Relaxed structures from a DFT study of P on Se's site in Sb2Se3 (Pnma)

They can include metastable forms and reference structures, such as a clean host or a free molecule. Learned potentials proposed many of the starting structures, and made any amorphous part.

A periodic cell (PSb24Se35, charge -1), relaxed in r2SCAN+rVV10:
60
Lattice="0 0 -11.609 0 -11.9659 0 -12.0115 0 0" pbc="T T T"
Sb -4.25 -8.956 -11.193
Sb -4.243 -4.97 -11.193
Sb -4.251 -0.985 -11.19
Se -10.429 -9.04 -10.963
Se -10.487 -5.04 -11.035
Se -10.429 -1.017 -10.963
Se -6.642 -4.987 -10.151
Se -6.637 -8.981 -10.135
Se -6.64 -0.99 -10.133
Sb -11.603 -11.008 -9.578
Sb -11.588 -7.035 -9.591
Sb -11.573 -3.021 -9.587
Se -3.448 -10.962 -9.378
Se -3.471 -6.967 -9.378
Se -3.469 -2.987 -9.378
Se -9.45 -3.022 -8.051
Se -9.463 -6.997 -8.047
Se -9.526 -10.987 -7.936
Sb -5.625 -10.939 -7.827
Sb -5.653 -6.948 -7.811
Sb -5.655 -2.962 -7.816
Se -0.634 -8.957 -7.271
Se -0.617 -4.992 -7.308
Se -0.635 -1.024 -7.275
Se -4.48 -8.926 -6.457
Se -4.475 -4.951 -6.458
Se -4.483 -0.98 -6.455
Sb -10.197 -5.006 -6.37
Sb -10.369 -9.12 -5.993
Sb -10.378 -0.881 -5.984
Sb -1.756 -10.96 -5.43
Sb -1.744 -6.953 -5.357
Sb -1.75 -2.995 -5.353
Se -7.538 -11.003 -5.198
Se -7.543 -7.001 -5.191
Se -7.545 -3.037 -5.19
P -11.468 -10.978 -4.365
Se -11.396 -6.985 -4.278
Se -11.402 -2.996 -4.275
Sb -6.383 -8.999 -3.828
Sb -6.357 -5.016 -3.841
Sb -6.383 -1.037 -3.827
Se -2.519 -8.973 -3.585
Se -2.522 -0.986 -3.583
Se -2.529 -4.977 -3.544
Se -8.553 -8.98 -2.266
Se -8.532 -4.996 -2.264
Se -8.554 -1.008 -2.265
Sb -0.344 -8.982 -2.068
Sb -0.342 -0.939 -2.069
Sb -0.372 -4.955 -1.917
Se -5.367 -10.969 -1.519
Se -5.362 -6.991 -1.512
Se -5.366 -2.983 -1.511
Se -1.516 -10.939 -0.656
Se -1.531 -6.978 -0.64
Se -1.527 -2.926 -0.631
Sb -7.754 -10.981 -0.456
Sb -7.748 -6.983 -0.448
Sb -7.751 -3.018 -0.449

A periodic cell (PSb24Se35, charge +1), relaxed in r2SCAN+rVV10:
60
Lattice="0 0 -11.609 0 -11.9659 0 -12.0115 0 0" pbc="T T T"
Sb -4.266 -8.963 -11.167
Sb -4.246 -4.999 -11.167
Se -10.46 -9.045 -11.063
Sb -4.259 -1.006 -11.137
Se -10.438 -5.02 -10.931
Se -10.425 -1.033 -10.783
Se -6.634 -8.999 -10.104
Se -6.634 -4.999 -10.126
Se -6.642 -1.015 -10.095
Sb -11.759 -7.031 -9.907
Sb -11.678 -10.904 -9.579
Se -3.473 -6.982 -9.361
Sb -11.685 -3.07 -9.443
Se -3.458 -10.982 -9.344
Se -3.46 -3.003 -9.34
Se -9.564 -7.025 -8.129
Se -9.522 -10.932 -8.032
Se -9.5 -2.964 -7.968
Sb -5.641 -10.973 -7.79
Sb -5.673 -6.92 -7.814
Sb -5.638 -2.965 -7.775
Se -0.707 -8.847 -7.376
Se -0.645 -4.962 -7.282
Se -0.649 -0.984 -7.336
Sb -10.272 -8.881 -6.424
Se -4.54 -8.919 -6.442
Se -4.476 -4.965 -6.413
Se -4.472 -1.001 -6.387
Sb -10.251 -4.977 -6.225
Sb -10.375 -0.935 -6.047
Sb -1.928 -10.617 -5.73
Sb -1.658 -2.894 -5.472
Se -7.586 -11.025 -5.186
Se -7.57 -7.036 -5.19
Sb -1.822 -6.79 -5.244
Se -7.557 -3.048 -5.185
Se -11.288 -3.036 -4.399
Se -11.432 -6.964 -4.273
P -0.016 -11.364 -4.206
Sb -6.383 -1.034 -3.854
Sb -6.409 -9.025 -3.821
Sb -6.39 -5.038 -3.829
Se -1.863 -0.702 -3.679
Se -2.596 -8.927 -3.614
Se -2.497 -4.848 -3.497
Se -8.566 -9.001 -2.25
Se -8.543 -1.018 -2.253
Sb -0.336 -9.185 -2.215
Se -8.55 -5.016 -2.242
Sb -0.301 -4.996 -1.972
Se -5.34 -10.984 -1.511
Se -5.354 -7.007 -1.491
Se -5.344 -3.01 -1.518
Sb -0.008 -1.062 -1.463
Se -1.478 -6.983 -0.703
Se -1.486 -11.021 -0.591
Se -1.526 -2.98 -0.573
Sb -7.718 -10.991 -0.461
Sb -7.715 -3.02 -0.469
Sb -7.74 -7.006 -0.435

A periodic cell (PSb24Se35, charge -1), relaxed in r2SCAN+rVV10:
60
Lattice="0 0 -11.609 0 -11.9659 0 -12.0115 0 0" pbc="T T T"
Sb -4.251 -8.964 -11.174
Sb -4.258 -4.973 -11.181
Sb -4.248 -0.981 -11.175
Se -10.473 -9.015 -10.978
Se -10.462 -5.032 -10.993
Se -10.463 -1.031 -10.965
Se -6.645 -8.974 -10.111
Se -6.641 -4.985 -10.123
Se -6.644 -0.996 -10.119
Sb -11.64 -7.015 -9.638
Sb -11.642 -3.026 -9.646
Sb -11.551 -10.997 -9.471
Se -3.483 -10.963 -9.357
Se -3.473 -6.97 -9.363
Se -3.474 -2.986 -9.363
Se -9.491 -3.01 -8.053
P -9.45 -10.986 -8.042
Se -9.493 -6.995 -8.046
Sb -5.676 -10.94 -7.814
Sb -5.641 -6.951 -7.79
Sb -5.639 -2.962 -7.784
Se -0.626 -8.958 -7.279
Se -0.643 -4.979 -7.287
Se -0.629 -1.004 -7.284
Sb -10.183 -9.127 -6.368
Se -4.488 -8.948 -6.444
Se -4.465 -4.948 -6.433
Se -4.486 -0.953 -6.438
Sb -10.186 -0.897 -6.372
Sb -10.297 -5.007 -6.207
Sb -1.708 -10.947 -5.369
Sb -1.734 -6.958 -5.344
Sb -1.73 -2.962 -5.338
Se -7.55 -11.007 -5.188
Se -7.548 -7.009 -5.177
Se -7.543 -3.034 -5.176
Se -11.357 -10.969 -4.306
Se -11.397 -6.956 -4.259
Se -11.39 -3.008 -4.262
Sb -6.39 -8.998 -3.816
Sb -6.365 -5.018 -3.824
Sb -6.383 -1.034 -3.82
Se -2.529 -8.96 -3.574
Se -2.521 -0.974 -3.562
Se -2.569 -4.962 -3.547
Se -8.542 -4.995 -2.256
Se -8.554 -8.983 -2.246
Se -8.548 -1.003 -2.247
Sb -0.351 -4.954 -2.077
Sb -0.383 -8.95 -1.973
Sb -0.371 -0.946 -1.97
Se -5.379 -10.966 -1.49
Se -5.379 -6.988 -1.5
Se -5.38 -2.987 -1.502
Se -1.585 -10.925 -0.645
Se -1.541 -6.945 -0.629
Se -1.531 -2.934 -0.626
Sb -7.761 -10.989 -0.426
Sb -7.768 -7.002 -0.438
Sb -7.764 -3.005 -0.436

A periodic cell (PSb24Se35, charge +1), relaxed in r2SCAN+rVV10:
60
Lattice="0 0 -11.609 0 -11.9659 0 -12.0115 0 0" pbc="T T T"
Sb -4.258 -8.934 -11.161
Sb -4.251 -4.941 -11.191
Sb -4.273 -0.956 -11.201
Se -10.428 -8.99 -10.986
Se -10.471 -0.987 -11.01
Se -10.491 -5.011 -10.929
Se -6.652 -8.921 -10.148
Se -6.643 -4.947 -10.149
Se -6.651 -0.96 -10.135
Sb -11.859 -10.921 -9.997
Sb -11.679 -6.99 -9.563
Sb -11.663 -2.968 -9.605
Se -3.457 -10.913 -9.396
Se -3.451 -6.936 -9.381
Se -3.436 -2.95 -9.4
Se -9.512 -7.148 -8.061
Se -9.431 -3.134 -8.046
P -10.313 -11.404 -7.822
Sb -5.612 -10.908 -7.795
Sb -5.614 -6.892 -7.793
Sb -5.591 -2.917 -7.815
Se -0.582 -5.025 -7.311
Se -0.193 -0.711 -7.341
Se -0.775 -8.945 -7.174
Se -4.397 -0.91 -6.472
Se -4.465 -8.904 -6.432
Se -4.431 -4.903 -6.444
Sb -10.208 -5.257 -6.285
Sb -10.389 -9.33 -6.188
Sb -9.912 -1.417 -6.053
Sb -1.721 -6.952 -5.418
Se -7.565 -10.962 -5.259
Sb -1.81 -10.905 -5.272
Se -7.539 -6.971 -5.209
Se -7.459 -2.976 -5.219
Sb -1.706 -2.991 -5.155
Se -11.407 -6.979 -4.252
Se -11.424 -10.986 -4.217
Se -11.313 -3.08 -4.182
Sb -6.409 -8.984 -3.857
Sb -6.368 -5.041 -3.772
Sb -6.364 -0.957 -3.835
Se -2.54 -8.946 -3.538
Se -2.509 -4.876 -3.494
Se -2.509 -1.026 -3.467
Se -8.571 -8.948 -2.282
Se -8.565 -4.942 -2.267
Se -8.541 -0.964 -2.287
Sb -0.298 -8.914 -2.078
Sb -0.282 -1.042 -1.957
Sb -0.309 -4.984 -1.901
Se -5.388 -6.932 -1.57
Se -5.36 -10.921 -1.54
Se -5.37 -2.948 -1.531
Se -1.547 -10.932 -0.754
Se -1.569 -6.956 -0.671
Sb -7.737 -10.935 -0.484
Sb -7.749 -6.955 -0.471
Sb -7.735 -2.967 -0.455
Se -1.496 -2.945 -0.539

A periodic cell (PSb24Se35, charge -1), relaxed in r2SCAN+rVV10 with forces of up to 0.12 eV/Å left:
60
Lattice="0 0 -11.609 0 -11.9659 0 -12.0115 0 0" pbc="T T T"
Sb -4.308 -4.964 -11.28
Sb -4.261 -9.024 -11.08
Sb -4.257 -0.919 -11.08
Se -10.503 -9.027 -10.964
Se -10.483 -5.032 -10.977
Se -10.509 -1.033 -10.964
Se -6.674 -8.963 -10.102
Se -6.634 -4.979 -10.102
Se -6.675 -1.015 -10.11
Sb -11.744 -11.004 -9.621
Sb -11.672 -7.014 -9.609
Sb -11.675 -3.035 -9.609
Se -3.447 -6.978 -9.365
Se -3.453 -2.978 -9.368
Se -3.521 -10.964 -9.299
Se -9.527 -10.99 -8.075
Se -9.49 -7 -8.069
Se -9.495 -3.014 -8.071
Sb -5.601 -6.945 -7.826
Sb -5.612 -2.98 -7.832
Sb -5.881 -10.937 -7.464
Se -0.613 -8.973 -7.287
Se -0.625 -4.989 -7.293
Se -0.617 -1.004 -7.289
Se -4.482 -8.935 -6.387
Se -4.468 -4.947 -6.426
Se -4.476 -0.954 -6.411
Sb -10.24 -5.016 -6.257
Sb -10.214 -9.026 -6.245
Sb -10.222 -1.005 -6.245
Sb -1.706 -10.953 -5.366
Sb -1.717 -6.971 -5.352
P -7.547 -10.997 -5.271
Sb -1.714 -2.978 -5.345
Se -7.571 -7.025 -5.201
Se -7.57 -3.022 -5.218
Se -11.318 -10.98 -4.337
Se -11.337 -6.984 -4.324
Se -11.336 -3.001 -4.319
Sb -6.422 -0.939 -3.966
Sb -6.429 -9.083 -3.934
Sb -6.418 -5.013 -3.8
Se -2.462 -8.969 -3.556
Se -2.488 -4.977 -3.552
Se -2.465 -0.98 -3.557
Se -8.562 -9.001 -2.262
Se -8.578 -4.995 -2.253
Se -8.555 -0.982 -2.281
Sb -0.297 -8.933 -1.964
Sb -0.315 -4.95 -1.976
Sb -0.299 -0.968 -1.966
Se -5.365 -10.966 -1.481
Se -5.371 -6.961 -1.499
Se -5.373 -3.004 -1.505
Se -1.514 -10.922 -0.643
Se -1.524 -6.939 -0.646
Se -1.527 -2.946 -0.646
Sb -7.754 -10.99 -0.475
Sb -7.746 -2.979 -0.456
Sb -7.74 -7.029 -0.442

A periodic cell (PSb24Se35, charge +1), relaxed in r2SCAN+rVV10 with forces of up to 0.12 eV/Å left:
60
Lattice="0 0 -11.609 0 -11.9659 0 -12.0115 0 0" pbc="T T T"
Sb -4.245 -8.949 -11.171
Sb -4.193 -5.03 -11.182
Sb -4.203 -1.052 -11.176
Se -10.455 -8.975 -10.966
Se -10.454 -5.008 -10.988
Se -10.382 -1.02 -11.036
Se -6.634 -9.012 -10.072
Se -6.661 -4.939 -10.144
Se -6.583 -1.02 -10.082
Sb -11.573 -11.004 -9.66
Sb -11.603 -2.98 -9.659
Sb -11.664 -6.985 -9.602
Se -3.463 -10.98 -9.322
Se -3.548 -6.996 -9.297
Se -3.426 -2.994 -9.329
Se -9.44 -10.966 -8.015
Sb -5.718 -10.96 -8.046
Se -9.503 -6.973 -8.038
Se -9.477 -2.979 -8.045
Sb -5.632 -3.021 -7.836
Sb -5.716 -7.008 -7.652
Se -0.635 -8.959 -7.327
Se -0.635 -4.951 -7.308
Se -0.645 -0.972 -7.302
Se -4.658 -9.05 -6.377
Se -4.474 -5.004 -6.393
Se -4.548 -0.987 -6.442
Sb -10.285 -8.962 -6.239
Sb -10.268 -4.983 -6.248
Sb -10.275 -0.98 -6.245
Sb -1.775 -10.924 -5.4
Sb -1.748 -6.923 -5.388
Sb -1.731 -2.94 -5.374
Se -7.555 -3.128 -5.172
Se -7.566 -7.075 -5.125
P -7.846 -11.312 -4.616
Se -11.425 -10.937 -4.33
Se -11.384 -6.961 -4.328
Se -11.376 -2.973 -4.296
Sb -6.123 -1.147 -4.137
Sb -6.327 -5.096 -3.866
Sb -6.415 -9.185 -3.743
Se -2.544 -8.936 -3.579
Se -2.506 -4.956 -3.567
Se -2.51 -0.953 -3.57
Se -8.602 -0.435 -2.726
Se -8.574 -8.907 -2.189
Se -8.484 -5.015 -2.209
Sb -0.402 -8.924 -1.993
Sb -0.354 -4.94 -2.001
Sb -0.345 -0.933 -2.007
Se -5.337 -10.961 -1.48
Se -5.324 -6.99 -1.413
Se -5.257 -3.039 -1.429
Se -1.531 -10.916 -0.605
Se -1.55 -6.915 -0.611
Se -1.514 -2.93 -0.632
Sb -7.738 -10.919 -0.491
Sb -7.763 -6.98 -0.457
Sb -7.582 -3.154 -0.318

A periodic cell (PSb24Se35, charge +1), relaxed in r2SCAN+rVV10 with forces of up to 0.14 eV/Å left:
60
Lattice="0 0 -11.609 0 -11.9659 0 -12.0115 0 0" pbc="T T T"
Sb -4.232 -8.867 -11.165
Sb -4.222 -4.905 -11.181
Sb -4.262 -0.982 -11.163
Se -10.402 -9.058 -11.037
Se -10.467 -5.078 -10.984
Se -10.48 -1.097 -10.981
Se -6.615 -8.935 -10.093
Se -6.691 -5.012 -10.138
Se -6.655 -0.924 -10.074
Sb -11.587 -11.021 -9.661
Sb -11.622 -7.09 -9.644
Sb -11.677 -3.078 -9.616
Se -3.488 -10.948 -9.328
Se -3.46 -6.951 -9.326
Se -3.566 -2.956 -9.296
Se -9.46 -11.026 -8.022
Sb -5.742 -10.925 -8.037
Se -9.489 -7.049 -8.045
Se -9.52 -3.052 -8.042
Sb -5.666 -6.908 -7.809
Sb -5.741 -2.913 -7.659
Se -0.651 -9.024 -7.301
Se -0.644 -5.047 -7.312
Se -0.649 -1.037 -7.323
Se -4.496 -8.916 -6.489
Se -4.502 -4.91 -6.39
Se -4.702 -0.858 -6.363
Sb -10.282 -9.057 -6.241
Sb -10.283 -5.048 -6.248
Sb -10.297 -1.076 -6.236
Sb -1.784 -11.016 -5.412
Sb -1.737 -7.021 -5.378
Sb -1.768 -3.035 -5.387
Se -7.545 -6.953 -5.176
Se -7.583 -2.979 -5.135
P -7.769 -10.74 -4.699
Se -11.44 -11.027 -4.332
Se -11.385 -7.033 -4.297
Se -11.398 -3.043 -4.334
Sb -6.082 -8.919 -4.139
Sb -6.355 -4.958 -3.859
Sb -6.407 -0.886 -3.755
Se -2.527 -9.019 -3.579
Se -2.522 -5.019 -3.57
Se -2.55 -1.041 -3.583
Se -8.574 -9.624 -2.847
Se -8.522 -4.976 -2.204
Se -8.587 -1.081 -2.199
Sb -0.377 -9.009 -2.002
Sb -0.376 -5.014 -1.996
Sb -0.409 -1.022 -1.987
Se -5.33 -10.98 -1.512
Se -5.308 -6.924 -1.423
Se -5.351 -2.976 -1.418
Sb -7.736 -11.026 -0.557
Se -1.555 -10.986 -0.614
Se -1.546 -7.001 -0.629
Se -1.569 -3.017 -0.615
Sb -7.784 -3.006 -0.464
Sb -7.631 -6.818 -0.282

A periodic cell (PSb24Se35, charge +1), relaxed in r2SCAN+rVV10:
60
Lattice="0 0 -11.609 0 -11.9659 0 -12.0115 0 0" pbc="T T T"
Sb -4.227 -8.866 -11.206
Sb -4.268 -1.002 -11.163
Se -10.441 -9.006 -11.002
Se -10.469 -5.033 -10.98
Sb -4.265 -4.958 -11.037
Se -10.482 -1.055 -10.965
Se -6.638 -8.867 -10.203
Se -6.671 -0.973 -10.097
Se -6.678 -4.916 -9.949
Sb -11.61 -11.005 -9.598
Sb -11.647 -7.027 -9.641
Sb -11.678 -3.026 -9.625
Se -3.473 -10.959 -9.368
Se -3.48 -6.975 -9.292
Se -3.513 -2.867 -9.19
Sb -5.775 -10.696 -8.178
Se -9.453 -10.972 -8.051
Se -9.502 -7.003 -8.038
Se -9.505 -3.014 -8.04
Sb -5.834 -2.999 -7.924
Sb -5.709 -6.897 -7.733
Se -0.61 -8.988 -7.267
Se -0.633 -4.99 -7.276
Se -0.582 -0.99 -7.323
Se -4.486 -8.902 -6.52
Se -4.559 -4.9 -6.43
Sb -10.229 -1.016 -6.254
Sb -10.244 -8.956 -6.23
Sb -10.267 -4.999 -6.208
Se -5.056 -0.435 -6.186
Sb -1.732 -6.977 -5.387
Sb -1.747 -3.009 -5.375
P -6.967 -11.382 -5.303
Sb -1.729 -10.962 -5.328
Se -7.491 -7.128 -5.192
Se -7.587 -3.09 -5.111
Se -11.379 -10.988 -4.251
Se -11.367 -6.989 -4.32
Se -11.381 -2.992 -4.337
Sb -6.071 -9.171 -4.045
Sb -6.324 -5.079 -3.941
Se -2.488 -8.968 -3.556
Se -2.503 -4.971 -3.577
Sb -6.399 -1.218 -3.548
Se -2.551 -1.005 -3.55
Se -8.409 -9.067 -2.435
Se -8.532 -5.008 -2.314
Se -8.628 -0.998 -2.19
Sb -0.325 -8.96 -1.959
Sb -0.41 -0.972 -1.981
Sb -0.369 -4.95 -1.943
Se -5.331 -10.994 -1.488
Se -5.281 -6.875 -1.411
Se -5.366 -3.081 -1.358
Sb -7.786 -7.045 -0.693
Se -1.539 -10.924 -0.616
Se -1.548 -6.945 -0.616
Se -1.582 -2.976 -0.587
Sb -7.744 -10.926 -0.494
Sb -7.784 -3.05 -0.399

A periodic cell (PSb48Se71, charge -1), relaxed in r2SCAN+rVV10:
120
Lattice="0 11.9659 11.609 0 11.9659 -11.609 -12.0115 0 11.609" pbc="T T T"
Se -0.631 10.969 -7.313
Se -0.63 14.954 -7.311
Sb -1.745 8.987 -5.383
Sb -1.743 12.96 -5.387
Sb -6.385 10.951 -3.802
Se -2.532 6.99 -3.565
Se -2.519 10.971 -3.569
Se -2.517 14.952 -3.57
Se -8.56 10.959 -2.259
Sb -0.364 2.99 -2.004
Sb -0.361 6.981 -1.99
Sb -0.347 10.963 -1.994
Sb -0.345 14.954 -1.994
Sb -0.36 18.932 -1.99
Se -5.396 8.941 -1.552
Se -5.387 12.961 -1.528
Se -1.547 4.99 -0.643
Se -1.548 8.982 -0.645
Se -1.525 12.962 -0.647
Se -1.548 16.939 -0.643
Se -1.548 20.928 -0.644
Sb -7.751 12.961 -0.452
Sb -7.736 8.995 -0.43
Sb -4.294 6.976 0.394
Sb -4.298 18.961 0.389
Sb -4.239 11.045 0.526
Sb -4.241 14.893 0.526
Se -10.494 10.965 0.62
Se -6.684 10.956 1.448
Se -6.686 14.971 1.448
Se -6.65 7 1.504
Sb -11.678 12.967 1.97
Se -3.472 5.012 2.24
Se -3.475 20.918 2.238
Se -3.478 9.009 2.254
Se -3.536 12.967 2.277
Se -3.481 16.923 2.252
Se -9.493 8.969 3.538
Se -9.503 12.961 3.54
Se -9.491 16.955 3.536
Sb -5.636 4.997 3.799
Sb -5.658 8.978 3.784
Sb -5.656 16.959 3.789
Sb -5.64 20.94 3.797
Sb -5.97 12.966 4.208
Se -0.641 6.981 4.299
Se -0.644 10.967 4.301
Se -0.647 14.955 4.302
Se -0.643 18.941 4.301
Se -4.475 3.003 5.18
Se -4.48 7.005 5.166
Se -4.486 10.991 5.177
Se -4.487 14.938 5.18
Se -4.479 18.929 5.165
Se -4.476 22.924 5.178
Sb -10.268 6.987 5.353
Sb -10.251 10.978 5.367
Sb -10.249 14.946 5.366
Sb -10.266 18.938 5.351
Sb -1.747 4.968 6.226
Sb -1.748 8.955 6.247
Sb -1.745 12.961 6.24
Sb -1.752 16.962 6.247
Se -7.548 0.995 6.427
Se -7.551 5.005 6.432
Se -7.575 9.012 6.389
P -7.547 12.962 6.388
Se -7.573 16.911 6.391
Se -7.551 20.914 6.432
Se -11.381 4.989 7.294
Se -11.373 8.972 7.28
Se -11.361 12.963 7.271
Se -11.373 16.952 7.277
Sb -6.39 11.037 7.672
Sb -6.389 14.883 7.676
Sb -6.383 2.997 7.807
Sb -6.4 6.999 7.802
Sb -6.397 18.918 7.804
Se -2.532 6.968 8.044
Se -2.538 10.964 8.047
Se -2.538 14.956 8.048
Se -8.56 2.996 9.348
Se -8.565 7.026 9.346
Se -8.527 10.994 9.339
Se -8.527 14.928 9.342
Se -8.564 18.896 9.346
Sb -0.367 10.958 9.605
Se -5.398 5.018 10.057
Se -5.355 8.971 10.146
Se -5.35 12.963 10.144
Se -5.353 16.955 10.148
Se -1.544 12.96 10.966
Sb -7.763 8.982 11.133
Sb -7.762 16.934 11.132
Sb -7.737 4.955 11.181
Sb -7.746 12.957 11.152
Sb -4.271 10.974 12.052
Sb -4.268 14.959 12.054
Se -10.492 2.995 12.228
Se -10.488 6.985 12.228
Se -10.492 10.973 12.23
Se -10.491 14.953 12.23
Se -10.487 18.942 12.228
Se -6.653 6.96 13.111
Se -6.64 10.97 13.126
Se -6.638 14.958 13.125
Sb -11.665 4.992 13.595
Sb -11.666 8.98 13.588
Sb -11.696 12.966 13.586
Sb -11.663 16.953 13.587
Sb -11.667 20.939 13.595
Se -3.472 12.963 13.866
Se -9.49 8.978 15.149
Se -9.504 12.963 15.148
Se -9.491 16.946 15.152
Sb -5.645 12.967 15.42
Sb -10.268 10.971 16.955
Sb -10.272 14.953 16.959
Se -11.378 8.969 18.903
Se -11.376 12.961 18.908

A periodic cell (PSb48Se71, charge +1), relaxed in r2SCAN+rVV10:
120
Lattice="0 11.9659 11.609 0 11.9659 -11.609 -12.0115 0 11.609" pbc="T T T"
Se -0.651 10.968 -7.304
Se -0.639 14.954 -7.319
Sb -1.754 8.975 -5.355
Sb -1.783 12.966 -5.399
Sb -6.348 10.935 -3.825
Se -2.542 6.967 -3.558
Se -2.551 10.972 -3.567
Se -2.554 14.958 -3.573
Se -8.549 10.936 -2.276
Sb -0.387 2.983 -1.997
Sb -0.368 6.972 -2.009
Sb -0.37 10.97 -2.013
Sb -0.401 14.945 -1.991
Sb -0.378 18.927 -1.982
Se -5.367 8.951 -1.493
Se -5.37 12.951 -1.5
Se -5.366 16.901 -1.475
Se -1.541 4.984 -0.625
Se -1.53 8.977 -0.639
Se -1.559 12.952 -0.625
Se -1.566 16.942 -0.614
Se -1.547 20.926 -0.621
Sb -7.777 8.953 -0.492
Sb -7.76 12.916 -0.47
Sb -4.231 6.926 0.44
Sb -4.262 10.922 0.383
Sb -4.288 15.004 0.446
Sb -4.237 18.953 0.429
Se -10.471 10.955 0.62
Se -6.609 6.997 1.531
Se -6.638 10.952 1.477
Se -6.667 14.918 1.524
Sb -11.621 12.959 1.988
Se -3.482 4.955 2.251
Se -3.458 8.995 2.255
Se -3.502 12.939 2.253
Se -3.591 16.957 2.302
Se -3.488 20.888 2.283
Se -9.485 8.968 3.562
Se -9.455 12.954 3.587
Sb -5.747 12.971 3.555
Se -9.479 16.941 3.561
Sb -5.65 8.9 3.738
Sb -5.655 4.964 3.805
Sb -5.685 20.934 3.852
Sb -5.736 16.908 3.966
Se -0.637 6.984 4.294
Se -0.643 10.955 4.301
Se -0.656 14.94 4.29
Se -0.657 18.937 4.299
Se -4.524 10.964 5.125
Se -4.487 2.973 5.182
Se -4.464 6.954 5.162
Se -4.659 14.857 5.22
Se -4.496 18.91 5.225
Se -4.488 22.899 5.183
Sb -10.288 6.962 5.348
Sb -10.279 10.974 5.367
Sb -10.284 14.969 5.375
Sb -10.27 18.94 5.36
Sb -1.749 4.99 6.232
Sb -1.734 8.966 6.228
Sb -1.754 12.949 6.234
Sb -1.767 16.939 6.237
Se -7.552 0.963 6.429
Se -7.549 4.962 6.422
Se -7.548 8.896 6.423
Se -7.548 20.903 6.446
Se -7.573 16.874 6.49
P -7.801 12.661 6.983
Se -11.398 4.971 7.29
Se -11.388 8.969 7.311
Se -11.43 12.968 7.28
Se -11.379 16.949 7.29
Sb -6.071 10.854 7.431
Sb -6.339 2.948 7.741
Sb -6.336 6.924 7.747
Sb -6.367 18.882 7.783
Sb -6.412 14.791 7.896
Se -2.533 6.972 8.043
Se -2.524 10.962 8.047
Se -2.555 14.941 8.045
Se -8.595 11.562 8.858
Se -8.548 2.94 9.297
Se -8.499 6.95 9.361
Se -8.542 18.92 9.375
Se -8.557 15.06 9.454
Sb -0.367 10.959 9.628
Se -5.345 12.951 10.136
Se -5.288 8.939 10.168
Se -5.354 16.964 10.181
Sb -7.816 4.914 11.034
Se -1.535 12.953 10.999
Sb -7.753 13.027 11.105
Sb -7.591 8.818 11.328
Sb -7.732 16.997 11.253
Sb -4.257 14.909 12.039
Sb -4.241 10.928 12.104
Se -10.469 2.989 12.229
Se -10.455 6.976 12.215
Se -10.422 10.971 12.177
Se -10.491 14.958 12.23
Se -10.497 18.935 12.241
Se -6.709 6.974 13.042
Se -6.631 10.94 13.146
Se -6.644 14.927 13.118
Sb -11.617 8.99 13.55
Sb -11.641 4.987 13.594
Sb -11.629 12.938 13.554
Sb -11.682 16.942 13.605
Sb -11.655 20.938 13.607
Se -3.474 12.943 13.887
Se -9.473 8.973 15.157
Se -9.48 12.948 15.156
Se -9.5 16.945 15.157
Sb -5.66 12.942 15.418
Sb -10.277 10.959 16.965
Sb -10.291 14.938 16.954
Se -11.374 8.962 18.91
Se -11.389 12.955 18.902
